- PbCuOBr (space group P4/nmm, #129): HSE06+D3 volume 20.2 Å³ per atom
- HS–Si–CH2–Si–NH2 dimers at −1% strain: PBE strain and crowding energy 0.80 eV per dimer
- WS2: monolayer WS2 with 1 Au, 1 P and 1 W added, and 2 S removed, structure 94d4b5: our DFT code (PBEsol) energy from the start -0.69 eV
- 1.1-µm-thick Al3InP4 layer doped at 1 × 10¹⁵ cm⁻³: PBEsol energy above the binaries 8.6 meV per atom
- RbSiN2H (010) surface (space group Cmce, #64): r2SCAN+rVV10 surface energy 0.26 J/m²
- face-centered cubic Rh (331) surface: PBE work function 4.71 eV; vs lab value: Rh (fcc, Fm-3m): work function = 4.8 eV (photoelectric)
- ZrTe2Se (space group P21/m, #11): optB86b-vdW volume 27.5 Å³ per atom
- BAs, doped with 10^20.05 cm⁻³ Zn, grown at 900 °C with anion share 0.5: our DFT code (r2SCAN) log10 of the holes per cm³ 20.05, acceptor level 0.0823 eV, log10 of the solubility per cm³ 14.71, supersaturation 1.69 eV
- La2Pt2InSnGe2 (space group Immm, #71): r²SCAN volume 22.9 Å³ per atom
- Ru: the Ru(0001) surface with 4 Cl added, structure 1875dd: r²SCAN energy from the start -2.97 eV
- Hg2InTaO6 (10-14) surface (space group R-3, #148): HSE06, with the vacuum from r2SCAN+rVV10 ionisation energy by HSE06 7.04 eV, electron affinity by HSE06 4.47 eV
- CaBe2(PO4)2 (space group P21/c, #14): r²SCAN computed band gap 6.68 eV
- La2NiC2 (110) surface (space group I4/mmm, #139): r²SCAN surface energy 0.83 J/m²
- Ni2Ga3 (space group P-3m1, #164): r²SCAN formation energy -0.43 eV per atom
- LiMgFe4P4 (0001) surface (space group P-3m1, #164): PET-MAD (on structures that it relaxed, not DFT) barrier to splitting gaseous N2 by a learned potential, which relaxed the structures 2.65 eV, barrier to splitting adsorbed N2 by a learned potential, which relaxed the structures 2.82 eV
- LaIrGe (space group I41md): HSE06 computed band gap 0.00 eV; vs lab value: band gap = 0 eV (tI12 (LaPtSi), a metal, no gap)
- N2 adsorbed on MgO(001) under −1% strain: VASP (PBE-D3) binding energy 0.117 eV
- Rb2ZrO3 (space group Cmcm, #63), pH: 7: a Pourbaix diagram (r2SCAN+rVV10, with tabulated energies of ions and oxides) driving force to decompose in water at pH 7 and 1.23 V 0.60 eV per atom, share of its atoms other than O and H that dissolve or leave as gas at pH 7 and 1.23 V 67 %, volume of the solids with oxygen that it turns into at pH 7 and 1.23 V, over its own 0.3
- famatinite Cu3SbS4 (space group I-42m, #121): HSE06 computed least direct gap 0.42 eV; vs lab value: band gap = 0.74 eV (famatinite, 298 K)
- Li3AgRe4O8F16 (space group Pmm2, #25): HSE06 computed band gap 2.12 eV
- ThCu2Sn2 (103) surface (space group I4/mmm, #139): r2SCAN+rVV10 work function 3.94 eV
- Ga2AsSb at a strain of +2%: golden rule with model ε(q) on k·p from HSE with spin-orbit coupling, exact exchange interpolated by composition log10 of the direct electron Auger coefficient Cn -28.51 cm⁶/s, log10 of the direct hole Auger coefficient Cp -28.50 cm⁶/s
- ThRe2B2 (space group Fddd, #70): r²SCAN volume 15.5 Å³ per atom
- BiI3 (space group Cmcm, #63): optB86b-vdW computed band gap 1.47 eV; vs lab value: BiI3 (R-3): band gap = 1.7 eV (direct)
- half-Heusler ZrIrSb: r2SCAN+rVV10 magnetic moment 0.00 μB per atom
- Ba2P2S6 (space group P21/c, #14): r2SCAN+rVV10 volume 25.5 Å³ per atom; vs lab value: volume = 25.44 Å³/atom (diffraction)
- ZrO(TeO3) (space group P21/c, #14), (100) facet: HSE06, with the vacuum from r2SCAN+rVV10 ionisation energy by HSE06 6.41 eV, electron affinity by HSE06 at the most stable face 1.58 eV
- MoC/HfO2 (1.8 nm)/SiO2 (0.5 nm) with 2 N in the oxygen plane: our DFT code (PBE) threshold voltage 0.0877 V, log10 of the gate leakage -1.79 A/cm², channel charge 11.6 10¹²/cm², effective work function 4.28 eV, work of separation 4.66 J/m²
- HoCuP2 (112) surface (space group P4/nmm, #129): r²SCAN adsorption energy of whole NH3 in r2SCAN -1.13 eV
- YNi2B2C (space group I4/mmm, #139): r²SCAN density 6.18 g/cm³, cohesive energy 6.13 eV/atom, states at Fermi level 0.55 per eV per atom
- OV⁰ defect with cap-site Ge and back-site C in cubic SiC strained by (−0.1%, −1.5%, +2%): VASP (PBE) zero-field splitting D 2185 MHz, rhombic splitting E 390 MHz, contact coupling a of ¹³C at C1 43.3 MHz, dipolar coupling b of ¹³C at C1 28.6 MHz
- K2MoO4 (space group Pna21, #33): r²SCAN magnetic moment 0.00 μB per atom